First-principles data

BaCdGa3 in I-4m2 by HSE06 -> enthalpy of formation -0.43 eV per atom
tetragonal HgIn₂Se₄ in P4̄2m, no. 111 by optB88-vdW -> enthalpy of formation -0.44 eV per atom
tetragonal CsRb₂TaPo₄ in I4̄2m, no. 121 by optB88-vdW -> enthalpy of formation -0.65 eV per atom
trigonal V₄IBr₇ in P3m1, no. 156 by rVV10 (remark: not the ground state) -> enthalpy of formation -1.05 eV per atom
orthorhombic Li₃RhO₄ in Cmmm, no. 65 by LAK (remark: not the ground state; doubtful: it includes the strain energy of another functional's geometry) -> enthalpy of formation -1.72 eV per atom
Fr3CsPt2H4 in Amm2 by r2SCAN -> enthalpy of formation -0.35 eV per atom
trigonal In₃Al₃NP₅ in P3m1, no. 156 by r2SCAN -> enthalpy of formation -0.43 eV per atom
hexagonal Gd₂In in P6₃/mmc, no. 194 by r2SCAN -> enthalpy of formation -0.48 eV per atom
Hf3TiTa4Ge4 in I4mm by r²SCAN+SOC -> enthalpy of formation -0.58 eV per atom
As2Se3 in C2/m by rev-vdW-DF2 -> enthalpy of formation -0.13 eV per atom; vs lab value: As2Se3 (P21/c): formation enthalpy = -85.9 kJ/mol (at 298 K, by fluorine combustion calorimetry)
tetragonal Sr₂IrAuC in P4/mmm, no. 123 by LDA (remark: doubtful: it includes the strain energy of another functional's geometry) -> enthalpy of formation -0.32 eV per atom
orthorhombic ZrTa₂C in Cmmm, no. 65 by PET-OMat-S (machine-learned potential) -> enthalpy of formation -0.46 eV per atom
tetragonal Ni₂RhAl in P4/mmm, no. 123 by HSE06 (remark: doubtful: it relaxed to a cell whose proportions differ from the given one's by over 8%) -> enthalpy of formation -0.60 eV per atom
Ti5WAu2 in P-4m2 by PET-OMat-S (machine-learned potential) -> enthalpy of formation -0.27 eV per atom
Zr3NbCN3 in Amm2 by rMS-RPBEl (remark: doubtful: it includes the strain energy of another functional's geometry) -> enthalpy of formation -1.31 eV per atom
tetragonal HfNi₂Si₂ in I4/mmm, no. 139 by optB86b-vdW -> enthalpy of formation -0.76 eV per atom